DFT results

BaAl2Ga2O7 (P63/m) / RS-DDH / calculated VBM–CBM gap: 7.02 eV
Cs2BaCdAs2 (Pccm) / SevenNet-0 (machine-learned potential) / average volume per atom: 40.1 Å³ per atom
SnMgH6 (R-3) / DFT-PBEsol (remark: doubtful) / mean clamped-ion dielectric constant: 5.296 / polarization-averaged long-wavelength refractive index: 2.301
Ni4La2P3 (I-4m2) / DFT-PBEsol / average volume per atom: 15.9 Å³ per atom
Mo2Ti3 (R-3m) / DFT-r2SCAN / average volume per atom: 16.3 Å³ per atom
ordered MgTiIrIn0.5Al0.5 (P-4m2), under biaxial strain of -0.5% in the (001) plane / DFT-r2SCAN / average volume per atom: 15.7 Å³ per atom
TlKO (C2/m), +0.8% uniaxial strain parallel to [100] / DFT-HSE06 / unit-cell parameter a: 13.16 Å / lattice constant b: 3.637 Å / lattice parameter c: 6.321 Å / D_calc: 5.965 g/cm3 / average nearest-neighbor distance: 2.451 Å / shortest O nearest-neighbour distance: 2.330 Å; vs observed: TlKO (C2/m): a = 12.87, b = 3.621, c = 6.286 Å (structure determination, on the paper's own axes)
Ni2In2Co (I4mm) / DFT-r2SCAN / mean density of states in a window of roughly ±0.2 eV centred on E_F: 0.628 states/eV per atom / spin polarisation in the vicinity of the Fermi level: -34.60 % / maximum local spin moment: 1.729 μ_B